Computed values

## Ca$_2$Pt$_3$Ga [R$\bar{3}$m, No. 166]
r2SCAN results
volume: 18.5 Å³ per atom

## NiAs-type nickel bismuthide
r2SCAN results
volume: 19.2 Å³ per atom

## LiCaP [P63/mmc]
LAK results
volume: 19.3 Å³ per atom

## RbAgBr$_2$ [Cmcm, No. 63]
r2SCAN+rVV10 results
volume: 30.6 Å³ per atom

## wurtzite-derived Mg$_2$SbN$_3$
r2SCANh results
volume: 13.4 Å³ per atom

## BFO [Pcca, No. 54]
r2SCAN+rVV10 results
volume: 16.2 Å³ per atom
expt.: BiFeO3 (R3c): volume 12.46 Å³/atom (298 K, diffraction)

## ScTi$_3$N$_5$ [Cm, No. 8]
r2SCAN results
volume: 11.4 Å³ per atom

## cesium nickel trichloride [P6$_3$/mmc, No. 194]
r2SCAN results
volume: 26.9 Å³ per atom
expt.: volume 25.93 Å³/atom (100 K, diffraction)

## Cr3S4-type tricobalt tetraselenide
r2SCAN results
volume: 16.9 Å³ per atom
expt.: volume 16.40 Å³/atom (diffraction)

## Cs$_2$TlMnF$_6$ [I4/mmm, No. 139]
r2SCAN results
volume: 19.5 Å³ per atom

## ThOsBr [P63/mmc]
r2SCAN+rVV10 results
volume: 28.4 Å³ per atom

## Cs$_2$MgI$_4$ [I4/mmm, No. 139]
HSEsol results
volume: 44.7 Å³ per atom